Calculated properties

1. tetragonal Sr2ZnN2 (space group I4/mmm, tetragonal): DFT (PBEsol) calculated band-gap energy 0.77 eV
2. orthorhombic SrPdGa3 (space group Cmcm, orthorhombic), uniaxial strain ε = +1% along [100]: SevenNet-l3i5 (machine-learned potential) (remark: doubtful: it relaxed to a cell whose proportions differ from the given one's by over 8%) strain-induced change in total energy 0.185 meV per atom, uniaxial normal stress (compression negative) 0.287 GPa
3. SnSi2Ge3 (space group Imm2), +2.4% biaxial strain in the (001) plane: DFT (PBEsol) (remark: without LO-TO splitting) highest-frequency Γ mode without LO–TO splitting 382 cm-1
4. triclinic HFeO2 (space group P-1, triclinic), pressurized to 6 GPa: LDA+U largest single-site spin moment (m_max) 4.093 Bohr magnetons; vs expt.: HFeO2 (Pnma) at ambient pressure: ordered moment = 3.8 μB (powder, for Fe, quoted from Bocquet and Kennedy)
5. rhombohedral Li2NbAsO6 (space group R-3, rhombohedral), at the lattice parameters of Li2NbSbO6: DFT (PBE) average distance from each atom to its closest neighbor 1.954 Å, mean As-site bond distance (CN = 6) 1.905 Å
6. Ge7Sn (space group P3m1): r2SCAN meta-GGA (remark: doubtful: it includes the strain energy of another functional's geometry) ΔEf 0.04 eV atom⁻¹
7. C15 NaPt2 (space group Fd-3m): DFT (PBE) polycrystalline P-wave velocity 4.122 km/s, polycrystalline shear wave velocity 2.316 km/s, Debye temperature from elastic constants 292.1 K
8. hexagonal Mn3Ge (space group P63/mmc, hexagonal): PET-OMat-S (machine-learned potential) ΔEf -0.10 eV atom⁻¹
9. rhombohedral ordered Si0.5Ge0.5 (space group R-3m, rhombohedral), uniaxial strain ε = +1% along [11-20]: DFT (PBEsol) average volume per atom 21.6 Å³/atom
10. tetragonal lanthanum orthoniobate (space group P-4m2, tetragonal): LAK average volume per atom 13.2 Å³/atom; vs expt.: LaNbO4 (C2/c): volume = 13.85 Å³/atom (diffraction)
11. tetragonal aluminum orthotantalate (space group I41md, tetragonal), under biaxial strain of -1.5% in the (001) plane: PET-OMat-S (machine-learned potential) strain-induced change in total energy 5.640 meV per atom, ⟨σ∥⟩ (tension positive) -5.751 GPa
12. tetragonal ordered Al0.2Sc0.8N (space group I4/m, tetragonal): PET-OMat-S (machine-learned potential) isotropic shear modulus μ (Hill approximation) 146.3 GPa, polycrystalline Young's modulus (Hill) 353.2 GPa, single-crystal elastic constant C11 383.2 GPa, single-crystal elastic constant C12 111.6 GPa, single-crystal elastic constant C13 113.4 GPa, single-crystal elastic constant C33 364.3 GPa
13. monoclinic Hf2GeSiO8 (space group C2/m, monoclinic): DFT (PBEsol) hole effective mass (harmonic mean over directions) 1.680 m₀
14. Pb3SnO (space group Pm-3m): DFT (PBEsol) (remark: doubtful) electronic DOS in a window of about ±0.2 eV centered on the Fermi energy 0.211 states/eV per atom
15. monoclinic zinc tin trioxide (space group C2/m, monoclinic), uniaxial strain ε = +3.6% along [010]: PBE0@PBE calculated band-gap energy 3.16 eV; vs expt.: unstrained ZnSnO3 (R-3): optical gap = 3.7 eV (at an unstated temperature, by optical absorption)
16. orthorhombic zinc germanium dinitride (space group Pna21, orthorhombic), at the lattice parameters of ZnSiN2: HSE06@PBE calculated band-gap energy 3.75 eV; vs expt.: unstrained ZnGeN2 (Pna21): band gap = 3.3 eV (approximate value)
17. monoclinic SnSi2O6 (space group C2/c, monoclinic), under biaxial strain of +0.5% in the (100) plane: DFT (PBEsol) calculated band-gap energy 3.21 eV
18. orthorhombic FePdB2 (space group Amm2, orthorhombic), under biaxial strain of -1.2% in the (001) plane: PET-OMat-S (machine-learned potential) average volume per atom 9.2 Å³/atom
19. rhombohedral ordered In1.5Al0.5O3 (space group R3, rhombohedral): DFT (PBEsol) ΔEf -1.99 eV atom⁻¹
20. rutile-type iron difluoride: DFT (PBE) (remark: not the ground state; doubtful: the gap is so narrow that the bands may be inverted) effective mass of electrons 5.41 m₀
21. orthorhombic LiAuO (space group Fddd, orthorhombic), uniaxial strain ε = -1.5% along [100]: HSE06@PBE calculated minimum direct band gap 1.425 eV
22. tetragonal ZrMn4Al8 (space group I4/mmm, tetragonal), pressurized to 8 GPa: PET-OMat-S (machine-learned potential) average volume per atom 13.5 Å³/atom
23. rhombohedral LiCoOSe (space group R3m, rhombohedral): r2SCAN meta-GGA (remark: doubtful: it includes the strain energy of another functional's geometry) ΔEf -1.09 eV atom⁻¹
24. orthorhombic PtNi3Si4 (space group Cmc21, orthorhombic), uniaxial strain ε = -0.8% along [010]: DFT (PBE) longest center-to-vertex distance in the Ni coordination polyhedron 2.786 Å, average strain perpendicular to the loading direction 0.260 %